Computed values

Q: What does vdW-DF3-opt2 give for Hg3Pb3S4Se2 (#156)?
A: The calculated energy gap is 0.17 eV.

Q: What does DD-r2SCANH give for MgMoN2 (P63/mmc) (+4.5% biaxial strain in the (10-10) plane, other dimensions held)?
A: The calculated smallest direct gap is 2.078 eV.

Task: estimate the HSE06 result for Ge2SiTa3Ti3 (#189) (keeping the Zr3Ti3Ge2Si lattice).
Answer: density of states within about 0.2 eV of the Fermi energy 0.465 states/eV per atom

Q: What does HSE06+D3 give for F (fluorine) (#166) (under 3 GPa) (remark: without LO-TO splitting)?
A: The ω_max(Γ) is 1108 cm⁻¹.

Q: What does r2SCAN+rVV10 give for MgRhSc (#189) (remark: doubtful: it includes the strain energy of another functional's geometry)?
A: The heat of formation is -0.60 eV atom⁻¹.

Task: estimate the optB86b-vdW result for Al3In3NP5 (#156) (remark: doubtful: it includes the strain energy of another functional's geometry).
Answer: heat of formation -0.37 eV atom⁻¹

Task: estimate the r2SCAN+D3(BJ)-ATM result for ordered Si1.5Ge0.5N2O (#1).
Answer: heat of formation -1.50 eV atom⁻¹

Q: What does LDA give for CCuS2V2 (#156)?
A: The density of states within about 0.2 eV of the Fermi energy is 0.469 states/eV per atom.

Q: What does r2SCAN give for CdSb2 (#98) ((110) biaxial strain, ε = +1.5%)?
A: The minimum optical phonon frequency ω_min at the Γ point (imaginary modes negative) is 38.45 cm⁻¹.

Q: What does PBEsol give for Cu2HgPbS2Te2 (Fmm2)?
A: The heat of formation is -0.12 eV atom⁻¹.

Task: estimate the r2SCAN+SOC result for VZn2Ga (C2/m).
Answer: density of states within about 0.4 eV of the Fermi energy 0.324 states/eV per atom

Q: What does PBEsol give for Ca2O3Sr (#164)?
A: The bulk modulus B_0 is 107 GPa.

Q: What does TPSS give for AlB4N5 (#119) (remark: doubtful)?
A: The hole conductivity effective mass (directional harmonic mean) is 0.930 m_e.

Q: What does PET-MAD-S 1.6 (machine-learned potential) give for V2Al (Cmcm) (+3% biaxial strain in the (010) plane)?
A: The total energy per atom referenced to zero strain is 10.67 meV/atom and the half-trace of the in-plane stress tensor (compression negative) is 4.254 GPa.

Task: estimate the r2SCAN+D3(BJ) result for NbSSe3W (#156).
Answer: unit-cell parameter a 3.347 Å, unit cell dimension c 12.75 Å, mass per unit volume 7.326 g/cm³, mean nearest-neighbour distance 2.519 Å, shortest bond length from Nb to its first coordination sphere 2.458 Å and longest Nb–X distance (X = first-shell neighbor) 2.588 Å

Q: What does r2SCAN give for CaInAlCl2F4 (C2)?
A: The average volume per atom is 20.5 Å^3/atom.

Q: What does PBEsol give for Ni4YbZn (#216) (keeping the YbNi4Au lattice) (remark: doubtful)?
A: The net magnetization is 0.09 μB/atom.

Q: What does mBEEF give for B1 aluminum nitride ((001) biaxial strain, ε = -1.2%)?
A: The average volume per atom is 8.0 Å^3/atom.
Experiment gives unstrained AlN (P63mc) a volume of 10.43 Å³/atom (diffraction).

Task: estimate the GW (G0W0 from HSE06) result for Ba2AlTaO6 (barium aluminum tantalate) (#225).
Answer: calculated smallest direct gap 5.858 eV

Q: What does r2SCAN+rVV10 give for Al4AsS3 (#139) (+2.4% [001] uniaxial strain)?
A: The density of states within about 0.2 eV of the Fermi energy is 0.312 states/eV per atom, the total energy per atom referenced to zero strain is 3.333 meV/atom and the σ_uniaxial (tensile > 0) is 2.478 GPa.

Task: estimate the PBEsol result for Al3TaTi2 (#65).
Answer: heat of formation -0.36 eV atom⁻¹

Q: What does HSE06 give for Ni2YZn3 (#65)?
A: The Debye temperature from elastic constants is 335.8 K.

Task: estimate the MACE-MPA-0 (machine-learned potential) result for Y4In2O (I4/mmm) (remark: without LO-TO splitting).
Answer: ω_max(Γ) 364 cm⁻¹

Task: estimate the SG4 result for AgAl9NbW (#42) (remark: doubtful: it includes the strain energy of another functional's geometry).
Answer: heat of formation -0.14 eV atom⁻¹